Simulation summary

## gallium aluminum arsenide (GaAl₅As₆) (P3m1, no. 156)
GFN1-xTB (tight binding) results
volume: 22.0 Å3/atom

## Bi1 Ge1 Sb1 Te4 (P2, no. 3), (001) in-plane biaxial strain of +2.4%
LDA results
volume: 32.4 Å3/atom

## lead titanium tin oxide (Pb₂TiSnO₆) (P4/mmm, no. 123)
TASK results
theoretical direct band gap: 2.628 eV

## LiIr2Sn (Fm-3m)
PBEsol results
electronic density of states near the Fermi level (within about 0.2 eV): 0.268 states/eV per atom
Fermi velocity averaged over the Fermi surface: 9.336 10⁵ m/s

## B1 N1 (Fmm2, no. 42), under an applied pressure of 4 GPa
rev-vdW-DF2 results
longest N–neighbour distance in the first coordination sphere: 1.445 Å
ΔV/V: -7.701 %

## SeBr (Aea2), +0.8% biaxial strain in the (010) plane
rev-vdW-DF2 results
me*: 0.73 mₑ

## CdFe2O4 (I41/amd)
MACE-MPA-0 (machine-learned potential) results
remark: doubtful
incompressibility: 148 GPa

## Al2 As1 P1 (R3m, no. 160), +1.5% [0001] uniaxial strain
PBE results
lowest zone-center optical phonon frequency (negative if imaginary): 92.09 cm-1
one-third of the trace of the high-frequency dielectric tensor: 8.834
directionally averaged long-wavelength refractive index: 2.972
ne − no: 0.025

## Bi2 Sb1 Sc1 Se2 Te4, 2D slab, ε_biax = +6% in plane
PBE results
remark: doubtful
ionisation energy: 5.80 eV

## manganese iron nitride (Mn₂Fe₂N) (Cmmm, no. 65), -0.75% [001] uniaxial strain
PET-OMat-S (machine-learned potential) results
volume: 10.3 Å3/atom

## InGaO3 (Cm), -3.6% uniaxial strain along [010], other dimensions held
r2SCAN results
reciprocal of the direction-averaged inverse hole effective mass: 3.868 mₑ

## Ge5 N8 Si1 (I-4, no. 82)
PET-OMAD-S (machine-learned potential) results
lowest zone-center optical phonon frequency (negative if imaginary): 149.8 cm-1

## intermetallic LaZn₂ (Imma, no. 74)
r2SCAN results
volumetric mass density: 6.750 g/cm3
mean NN distance: 2.799 Å
cell parameter a: 4.672 Å
unit-cell parameter b: 7.581 Å
lattice parameter c: 7.492 Å
avg. NN distance at the Zn site (4 neighbors): 2.703 Å
expt.: a = 4.689, b = 7.638, c = 7.593 Å (diffraction, on the paper's own axes)

## sphalerite ZnSe, (111) in-plane biaxial strain of +2%
WC results
volume: 22.9 Å3/atom
expt.: unstrained ZnSe (F-43m): volume 22.76 Å³/atom (diffraction)

## Hg1 S1 Se1 Zn1 (R3m, no. 160)
Stillinger-Weber (force field) results
lowest zone-center optical phonon frequency (negative if imaginary): 68.91 cm-1

## PbZrO3 (Amm2), +1.6% biaxial strain in the (001) plane
LAK results
me*: 0.37 mₑ